DFT results

r²SCAN gives YSiF<sub>7</sub> [P2<sub>1</sub>] a modulus of rigidity (G) of 44.3 GPa, a modulus of elasticity of 111 GPa, a transverse contraction ratio of 0.25, a mass density of 3.74 g/cm³, a bulk modulus (K) of 67.6 GPa and a universal elastic anisotropy index of 1.9. r²SCAN gives Mn<sub>2</sub>Co<sub>3</sub>Ga [P-3m1] a modulus of rigidity (G) of 107 GPa, a modulus of elasticity of 267 GPa, a transverse contraction ratio of 0.25, a mass density of 8.49 g/cm³, a bulk modulus (K) of 177 GPa and a universal elastic anisotropy index of 0.91. In experiments on Zn2V2O7 (C2/c), the bulk modulus is 58 GPa (powder, synchrotron XRD under pressure). r²SCAN gives α-Zn<sub>2</sub>V<sub>2</sub>O<sub>7</sub> a modulus of rigidity (G) of 31.8 GPa, a modulus of elasticity of 81.5 GPa, a transverse contraction ratio of 0.28, a mass density of 3.95 g/cm³, a bulk modulus (K) of 51.2 GPa and a universal elastic anisotropy index of 1.2. r²SCAN predicts that Ba<sub>3</sub>MgPtO<sub>6</sub> [R-3c] has a modulus of rigidity (G) of 52.1 GPa, a modulus of elasticity of 135 GPa, a transverse contraction ratio of 0.29, a mass density of 7.14 g/cm³, a bulk modulus (K) of 109 GPa and a universal elastic anisotropy index of 0.32. r²SCAN predicts that Sc<sub>3</sub>ZrAu<sub>4</sub> [R-3m] has a modulus of rigidity (G) of 32.7 GPa, a modulus of elasticity of 89.9 GPa, a transverse contraction ratio of 0.38, a mass density of 10.8 g/cm³, a bulk modulus (K) of 120 GPa and a universal elastic anisotropy index of 0.64. r²SCAN gives Sm3Re2O9 [P-1] a modulus of rigidity (G) of 65.8 GPa, a modulus of elasticity of 172 GPa, a transverse contraction ratio of 0.31, a mass density of 8.86 g/cm³, a bulk modulus (K) of 149 GPa and a universal elastic anisotropy index of 0.29. r²SCAN predicts that SmRuAsO [P4/nmm] has a modulus of rigidity (G) of 52.6 GPa, a modulus of elasticity of 137 GPa, a transverse contraction ratio of 0.30, a mass density of 8.36 g/cm³, a bulk modulus (K) of 107 GPa and a universal elastic anisotropy index of 0.80. r2SCAN+rVV10 gives Rb<sub>2</sub>GeS<sub>3</sub> [C2/m] a modulus of rigidity (G) of 7.1 GPa, a modulus of elasticity of 19.0 GPa, a transverse contraction ratio of 0.34, a mass density of 3.14 g/cm³, a bulk modulus (K) of 19.7 GPa and a universal elastic anisotropy index of 8.1.